Simulation summary

formula & symmetry & case & method & average volume per atom [Å³/atom] & experiment \\
\hline
SnSi5Ge6 & Cm & - & vdW-DF-cx & 23 & - \\
ZrSSe & P3m1 & - & PBE+D3(BJ) & 23 & - \\
L10 IrNb & - & - & MACE-MPA-0 (machine-learned potential) & 16 & volume = 15.67 Å³/atom (diffraction) \\
InKTe$_{2}$ & I4/mcm, #140 & +4.5% biaxial strain in the (110) plane & DFT (PBE) & 39 & unstrained InKTe2 (I4/mcm): volume = 33.53 Å³/atom (diffraction) \\
dinickel germanide (Ni$_{2}$Ge) & P6$_{3}$/mmc, #194 & - & MACE-MPA-0 (machine-learned potential) & 12 & - \\
CoCuNi & I4mm, #107 & -1% biaxial strain in the (100) plane & PET-OMat-S (machine-learned potential) & 11 & - \\
BiGe$_{2}$LiP$_{4}$ & I$\bar{4}$, #82 & - & DFT (PBE) & 24 & - \\
Mo$_{5}$W$_{3}$ & Cmm2, #35 & - & DFT (r2SCAN) & 16 & - \\
In4GaP5 & Imm2 & -1.2% uniaxial strain along [001] & MACE-MPA-0 (machine-learned potential) & 25 & - \\
TiO2 & P42/nmc & at 7.5 GPa & CHGNet 0.3.0 (machine-learned potential) & 10 & TiO2 (P42/mnm) at ambient pressure: volume = 10.41 Å³/atom (diffraction) \\
SiWO5 & I4mm & at 3 GPa & vdW-DF2 & 15 & - \\
rutile hafnium(IV) oxide & - & -2% uniaxial strain along [100] & CHGNet 0.3.0 (machine-learned potential) & 13 & unstrained HfO2 (P21/c): volume = 11.53 Å³/atom (diffraction) \\
AgCa$_{2}$Ga & Amm2, #38 & - & DFT (PBEsol) & 26 & - \\
NaCdSb & Pnma & -0.8% biaxial strain in the (001) plane & MACE-MPA-0 (machine-learned potential) & 27 & - \\
BiHgNSi & P3m1, #156 & - & r²SCAN+rVV10 & 23 & - \\
Sc2CaSnO6 & R3 & - & rigid-ion Morse (force field) & 12 & - \\
Bi$_{2}$Sb$_{2}$SeTe$_{5}$ & R3m, #160 & - & PBE+D3(BJ) & 32 & - \\
In$_{3}$Ni$_{2}$ & P$\bar{3}$m1, #164 & - & MACE-MPA-0 (machine-learned potential) & 18 & volume = 17.65 Å³/atom (diffraction) \\
B1-MoN & Fm-3m & - & r²SCAN+rVV10 & 10 & MoN (P63mc): volume = 10.01 Å³/atom (diffraction) \\
HfN$_{4}$Nb$_{2}$Ti & P2/m, #10 & -1.5% biaxial strain in the (001) plane & DFT (PBE) & 11 & - \\
O$_{6}$Pb$_{2}$SnTi & P4/mmm, #123 & at 9 GPa & DFT (PBE) & 13 & - \\
Co$_{3}$Ge$_{2}$PtSi$_{2}$ & Pm, #6 & -2% uniaxial strain along [001] & DFT (PBEsol) & 13 & - \\
AlGaZn & P4mm, #99 & - & DFT (PBE) & 18 & - \\
GeTe$_{8}$W & P422, #89 & - & DFT (PBEsol) & 31 & - \\
W2MoGe3Si3 & Cm & -1.5% uniaxial strain along [001] & DFT (PBEsol) & 14 & - \\
HfO$_{8}$SiSn$_{2}$ & C2/m, #12 & - & DFT (r2SCAN) & 11 & - \\
BiO$_{3}$Ru & Pm$\bar{3}$m, #221 & - & DFT (r2SCAN) & 12 & - \\
CdS$_{3}$Se$_{3}$Zn$_{5}$ & P3m1, #156 & - & Stillinger-Weber (force field) & 22 & - \\
AgCoCuBi & P3m1 & - & DFT (PBEsol) & 17 & - \\
CdCo$_{2}$La$_{2}$ & P4/mbm, #127 & - & DFT (PBE) & 23 & - \\
CMoNNb & Pm, #6 & - & DFT (PBEsol) & 10 & - \\
Ge$_{2}$SSe$_{7}$Sn$_{2}$ & Cm, #8 & - & PBE+D3(BJ) & 24 & - \\